Computed values

According to SCAN, TiNiGe2 (space group Pmn2_1, No. 31) has a DOS near EF (about ±0.2 eV) of 0.390 states/eV per atom.

At the DFT-PBE level, Y2SeTe2 (space group P-6m2, No. 187) shows a C13 of 10.51 GPa, a C33 of 112.4 GPa, a C44 of 10.16 GPa, a νH of 0.362, a longitudinal wave speed cL in a polycrystal of 3.640 km s⁻¹ and a polycrystalline shear wave velocity of 1.692 km s⁻¹.

At the DFT (LDA) level, Fe2PtNi (space group Pmm2, No. 25) shows a net magnetization of 1.51 μ_B/atom.

According to HSE06@PBE, an atomically thin sheet of WS2 (+3.2% uniaxial strain in its plane, at right angles to a shortest lattice vector, other dimensions held) has a calculated smallest valence-to-conduction band gap at the same k-point of 2.096 eV.

According to MACE-MPA-0 (machine-learned potential), Ge6SSe3Te2 (space group Cm) has a polycrystalline shear modulus in the Voigt-Reuss-Hill approximation of 13.96 GPa, a Hill Young's modulus EH of 36.57 GPa, a νH of 0.310, a longitudinal wave speed cL in a polycrystal of 3.076 km s⁻¹, a polycrystalline shear wave velocity of 1.615 km s⁻¹ and a θD from the mean sound velocity of 184.3 K.

At the DFT-PBEsol level, Co2Ni2Si7Ge (space group Fmm2) shows a DOS near EF (about ±0.4 eV) of 0.218 states/eV per atom.

Experimentally, MnFe2Ge (alloy, P63/mmc) has a saturation moment per atom of 1.275 μB (10 K, SQUID magnetometry up to 5 T). According to DFT-r2SCAN, MnFe2Ge (space group R-3m, No. 166) has a net magnetization of 0.82 μ_B/atom.

At the LDA (VWN) level, MgSnO2 (space group P4mm) (on the lattice of CdSnO2) shows a calculated smallest valence-to-conduction band gap at the same k-point of 1.809 eV.

At the DFT-PBEsol level, GaAlP2 (space group R3m, No. 160) (on the lattice of GaAlAs2) shows a C33 of 114.5 GPa, a C44 of 39.25 GPa, a νH of 0.141, a longitudinal wave speed cL in a polycrystal of 6.057 km s⁻¹, a polycrystalline shear wave velocity of 3.918 km s⁻¹ and a θD from the mean sound velocity of 447.9 K.

Experiment gives GaAlO3 (alloy, R-3c) a band gap of 6.45 eV (film, XPS energy-loss onset). At the DFT-r2SCAN level, GaAlO3 (space group R3c, No. 161) (+1% uniaxial strain along [1-100]) shows a calculated smallest valence-to-conduction band gap at the same k-point of 4.743 eV.

In the lab, Se (P3221) shows a volume of 27.10 Å³/atom (diffraction). At the optB86b-vdW level, t-Se shows a V/N of 25.2 A^3/atom.

According to PET-OMat-S (machine-learned potential), YInN2 (space group R-3m, No. 166) has a C44 of 59.97 GPa.